* rhombohedral Fe₄PtNi₃ [R3m, no. 160]: PBEsol density of states within about 0.2 eV of the Fermi level 1.108 states/eV per atom, spin polarisation near the Fermi level -63.75 %, largest spin moment on one atom 2.695 μB
* hexagonal Mg₄IrPtAl₂ [P-6m2, no. 187]: PBEsol elastic constant C33 122.5 GPa, elastic constant C44 49.60 GPa, Poisson's ratio (Hill average) 0.292, longitudinal speed of sound in a polycrystal 5.011 km/s, transverse speed of sound in a polycrystal 2.718 km/s, elastic Debye temperature 348.0 K
* orthorhombic zinc germanium dinitride [Pna2₁, no. 33]: PBEsol0 calculated band gap 3.94 eV [measured: band gap = 3.2 eV]
* GaSF, neutral missing Ga atom (V_Ga) in a sheet, 48-site supercell, all Δμ = 0 relative to the elemental phases: WC (remark: doubtful: it includes the strain energy of another functional's geometry) defect formation energy 5.94 eV
* MgLa2SnO6 [R-3]: r2SCAN calculated band gap 4.99 eV
* orthorhombic magnesium silicon nitride: r2SCAN lattice constant a 5.269 Å, lattice constant b 6.447 Å, lattice constant c 4.982 Å [measured: a = 5.272, b = 6.473, c = 4.986 Å (300 K, time-of-flight neutron powder diffraction, on the paper's own axes)]
* monoclinic Pb₄S₃Se [P2₁/m, no. 11], (001)-oriented surface, film thickness 11.9 Å: PBEsol electron affinity 3.45 eV
* NbNiB2 [Pnma]: HSE06 (remark: doubtful: the average over energy may be far from the value at the Fermi level itself, and can even change the other way) density of states within about 0.4 eV of the Fermi level 0.260 states/eV per atom
* tetragonal MgMo₄Ir₅ [P4/mmm, no. 123], (110)-oriented surface, film thickness 7.8 Å: HISS calculated band gap 0.00 eV
* monoclinic Ti₂Sn₃Se₁₀ [C2/m, no. 12]: HSE12 density of states within about 0.4 eV of the Fermi level 0.142 states/eV per atom
* LaPt3Sn [P2], Bi substituting for Sn, 1 in 6: r2SCAN substitution energy 0.94 eV
* tetragonal Zr₂ZnAl [I4/mmm, no. 139]: PBEsol density of states within about 0.2 eV of the Fermi level 0.744 states/eV per atom, mean Fermi velocity 4.106 10⁵ m/s, shear modulus (Hill average) 44.83 GPa, Young's modulus (Hill average) 118.4 GPa, elastic constant C11 160.8 GPa, elastic constant C12 72.05 GPa